- MgZnO2 in P3m1: PBE0@PBE computed minimum vertical band gap 4.220 eV; vs experiment: MgZnO2 (alloy, P63mc): band gap 4.5 eV (film)